Simulation summary

intermetallic FeIr3 in Pm-3m, cubic
functional: PET-OMat-S (machine-learned potential)
remark: not the ground state
cell volume per atom: 13.9 Å^3/atom

LaNbO4 (lanthanum niobium oxide) in P-4m2, tetragonal, at the lattice parameters of YNbO4
functional: DFT (PBE)
average nearest-neighbor distance: 2.143 Å
average nearest-neighbor distance at the 4-coordinate La site: 2.274 Å

RbPbI2Br in Pmmm, orthorhombic, starting symmetry: Pmmm
functional: PET-OMat-S (machine-learned potential)
E_form: -1.16 eV atom⁻¹

LiAsI4 in C2/m, monoclinic
functional: GW (G0W0 from LDA)
calculated minimum vertical band gap: 2.605 eV

intermetallic NbWAl6 in P4/mmm, tetragonal
functional: DFT-LDA
cell volume per atom: 15.0 Å^3/atom

RuSbBr6 in P-31m, on the lattice of RuIrBr6
functional: r2SCAN+rVV10
electronic density of states near the Fermi level (within about 0.2 eV): 0.655 states/eV per atom
electron spin polarization in an energy window around EF: -66.46 %
largest local magnetic moment (spin contribution): 0.540 Bohr magnetons

CuAu-type NbIr
functional: DFT (PBEsol)
cell volume per atom: 15.6 Å^3/atom
experiment: volume = 15.67 Å³/atom (diffraction)

O3-NaCrO2 in R-3m, rhombohedral
functional: PBE+U
largest local magnetic moment (spin contribution): 2.970 Bohr magnetons

SrSc2TiO6 (strontium scandium titanium oxide) in P4/mmm, tetragonal, at the lattice parameters of SrAl2TiO6
functional: HSE06 hybrid DFT
calculated electronic band gap: 0.97 eV

intermetallic LaCu2 in P6/mmm, hexagonal, at 1.5 GPa
functional: DFT (PBEsol)
lattice constant a: 4.256 Å
c: 3.694 Å
D_calc: 7.624 g/cm³
average nearest-neighbor distance: 2.663 Å
shortest Cu nearest-neighbour distance: 2.457 Å
largest Cu–ligand distance in the first coordination shell: 2.457 Å
experiment: LaCu2 (AlB2 type, P6/mmm) at ambient pressure: a = 4.346, c = 3.807 Å (X-ray powder diffraction)

TiCrN2 (titanium chromium nitride) in P3m1, trigonal, +1.5% axial strain in the [0001] direction
functional: r2SCAN+rVV10
electronic density of states near the Fermi level (within about 0.2 eV): 0.555 states/eV per atom
mean Fermi speed: 3.532 10⁵ m/s
electron spin polarization in an energy window around EF: 0.26 %
largest local magnetic moment (spin contribution): 2.680 Bohr magnetons

intermetallic LiSc2Ga2 in P4/mbm, tetragonal, ε_biax = +1.2% in the (100) plane
functional: PET-OMat-S (machine-learned potential)
cell volume per atom: 19.7 Å^3/atom